Mo2GeN (P63/mmc) by DFT (PBEsol) (remark: doubtful: it relaxed to a cell whose proportions differ from the given one's by over 8%) -> atomic volume 12.7 A^3/atom
CuAgBr2Cl2 (C2) by r2SCAN+D3(BJ) (remark: not the ground state; doubtful) -> atomic volume 24.9 A^3/atom
NaNbO2 (P63/mmc) by r2SCAN meta-GGA -> atomic volume 10.9 A^3/atom [experiment: volume = 11.01 Å³/atom (diffraction)]
rhombohedral KNbO3, -0.75% [1-100] uniaxial strain by r2SCAN meta-GGA -> atomic volume 13.0 A^3/atom [experiment: unstrained KNbO3 (P4mm): volume = 12.98 Å³/atom (diffraction)]
4H-ZnS, +1.2% [11-20] uniaxial strain by DFT (PBEsol) -> atomic volume 19.3 A^3/atom [experiment: unstrained ZnS (4-layer polytype, P63mc): volume = 19.81 Å³/atom (diffraction)]
Cd3Hg2Zn2Se7 (R3m) by r2SCAN meta-GGA -> atomic volume 27.2 A^3/atom
Cd4BeTe5 (R3m), +1% [0001] uniaxial strain by MACE-MPA-0 (machine-learned potential) -> atomic volume 33.9 A^3/atom
MgGa (Pm-3m) by r2SCAN meta-GGA -> atomic volume 18.7 A^3/atom [experiment: MgGa (I41/a): volume = 19.16 Å³/atom (diffraction)]